{"formula": "Fe2Ni7(0001) slab", "sg": "P-31m", "case": "12.0 Å thin film", "xc": "BEEF-vdW", "density of states within about 0.2 eV of the Fermi energy [states/eV per atom]": 1.078, "spin polarisation near the Fermi level [%]": -71.65, "maximum site-projected spin moment [Bohr magnetons]": 2.704}
{"formula": "TaIrO4", "sg": "C2/m", "xc": "HSE06", "unit-cell edge length a [Å]": 12.46, "b [Å]": 3.978, "lattice constant c [Å]": 6.675, "mass per unit volume [g/cm^3]": 9.233, "nearest-neighbor distance averaged over all atoms [Å]": 1.914, "conventional unit cell angle β [°]": 108.2}
{"formula": "Mo2AsS2", "sg": "P21/m", "case": "(010) surface, 9.5 Å film", "xc": "r²SCAN", "nearest-neighbor distance averaged over all atoms [Å]": 2.365, "film thickness measured between the outermost atomic centers [Å]": 9.009, "shortest nearest-neighbor distance [Å]": 2.259}
{"formula": "NbMo11Al4", "sg": "I-42m", "case": "neutral Nb-on-Al antisite, 32-atom cell, from the pure elements", "xc": "r²SCAN", "formation energy [eV]": 1.66}
{"formula": "BaPtAuAsSb", "sg": "P4/nmm", "xc": "PBEsol", "cell volume per atom [Å³/atom]": 23.0}
{"formula": "MgFeAlO4", "sg": "Imma", "xc": "TASK", "maximum site-projected spin moment [Bohr magnetons]": 4.178}
{"formula": "Cr3GaC", "sg": "Cmcm", "xc": "PBEsol", "unit-cell edge length a [Å]": 2.822, "b [Å]": 9.859, "lattice constant c [Å]": 7.803}
{"formula": "AlB2-type HfB2", "sg": "P6/mmm", "case": "Ni substituting for Hf, 1 in 8", "xc": "LDA", "density of states within about 0.4 eV of the Fermi energy [states/eV per atom]": 0.202}
{"formula": "CoAu3Cu2Sn6(100) slab", "sg": "C2/m", "case": "6.5 Å thin film", "xc": "r²SCAN", "nearest-neighbor distance averaged over all atoms [Å]": 2.660, "film thickness measured between the outermost atomic centers [Å]": 5.009, "shortest nearest-neighbor distance [Å]": 2.569}
{"formula": "Sc4Ir2Si", "case": "(0001) slab, thickness ≈ 15 Å, indices referred to the ordered cell, Ti substituted for the outermost Sc", "xc": "MS-B86bl", "magnetization M [Bohr magnetons per atom]": 0.14}
{"formula": "LiZnCl3", "sg": "C2/m", "case": "neutral Cl self-interstitial (Cl(i)), supercell size: 30 atoms", "xc": "r²SCAN+D3(BJ)", "remark": "doubtful: the result may have an error that comes from the set-up or the analysis", "maximum displacement of a host atom from its unrelaxed position [Å]": 2.237}
{"formula": "LaCoO3(001) slab", "sg": "Pnma", "case": "10.8 Å thin film", "xc": "HSE06", "remark": "doubtful", "calculated Eg [eV]": 0.69, "experiment": "bulk LaCoO3 (rhombohedral distorted perovskite, R-3c): band gap = 0.6 eV"}